Simulation summary

crystal; symmetry; case; functional; remark; result; lab value
B2 HfRu; Pm-3m; +1.5% uniaxial strain along [111]; LAK; -; V/N 17.5 A^3/atom; unstrained HfRu (Pm-3m): volume 16.90 Å³/atom (diffraction)
Mg6Si2NF; Fm-3m, cubic; +0.8% equibiaxial strain in (111); r²SCAN; -; "elastic strain energy 0.964 meV atom⁻¹; ⟨σ∥⟩ (tension positive) 1.222 GPa"; -
Ca2AgSbS4; Imma, orthorhombic; Imma configuration, 62% heteroatomic pairs; MACE-MPA-0 (machine-learned potential); -; "Voigt–Reuss–Hill shear modulus 23.01 GPa; modulus of elasticity (Hill average) 61.57 GPa; frequency of the highest optical mode at Γ in the computed cell 264.9 cm^-1; E − E(P2/m ordering) -17.77 meV atom⁻¹; VRH Poisson's ratio 0.338; polycrystalline longitudinal elastic wave velocity vl 4.824 km/s"; -
FeCu2; Fmmm, orthorhombic; -; GGA-PBEsol; not the ground state; d_max from Cu to its first coordination shell 2.557 angstrom; -
HfW2AlC2; P63/mmc; -; PET-OMat-S (machine-learned potential); -; "C44 170.0 GPa; VRH Poisson's ratio 0.255; polycrystalline longitudinal elastic wave velocity vl 5.663 km/s; transverse elastic wave velocity in the polycrystal 3.250 km/s; Debye temperature from elastic constants 456.9 K"; -
BiTiO3; R-3c; -; PET-OMat-S (machine-learned potential); without LO-TO splitting; highest phonon wavenumber at q = 0 (without LO–TO splitting) 573 cm^-1; -
PtPd3Fe4; I4/mmm; no spin; AM05; -; density of electronic states g(E) within roughly 0.4 eV on either side of the Fermi level 2.124 states/eV per atom; -
ZrPt2Ni; I4/mmm, tetragonal; -; LDA; -; density of electronic states g(E) within roughly 0.4 eV on either side of the Fermi level 0.653 states/eV per atom; -
CaZnCdSeO6; R3; -; GGA-PBEsol; -; effective mass of electrons 0.30 m_0; -
In2Ga2P3As; Pm, monoclinic; +1.5% equibiaxial strain in (001); GGA-PBEsol; doubtful: the gap is so narrow that the bands may be inverted; effective mass of electrons 0.05 m_0; -
Rb2Ga2PbSn; P4mm, tetragonal; -; LDA; doubtful; density of electronic states g(E) within roughly 0.2 eV on either side of the Fermi level 0.434 states/eV per atom; -
Al8P5Sb3; Amm2; -; DD-r2SCANH; -; calculated Eg 1.51 eV; -
Ba2N6IBr; Pm, monoclinic; -; GGA-PBEsol; -; V/N 21.0 A^3/atom; -
BaAg2SnSe4; I-42m; -; r²SCAN; doubtful: the gap is so narrow that the bands may be crossed or inverted; calculated Eg 0.11 eV; BaAg2SnSe4 (I222): band gap 1.42 eV (298 K, diffuse reflectance)
C4H16B5NO11; P1, triclinic; -0.75% equibiaxial strain in (001); HSE06+D3; -; "cell length a 8.829 angstrom; cell parameter along the b axis 9.296 angstrom; lattice parameter c 9.736 angstrom; D_calc 1.521 g/cm^3; mean NN distance 1.150 angstrom; smallest first-neighbour distance of boron 1.347 angstrom"; -
YHf2N3; I4/mmm, tetragonal; -; GGA-PBEsol; -; density of electronic states g(E) within roughly 0.2 eV on either side of the Fermi level 0.236 states/eV per atom; -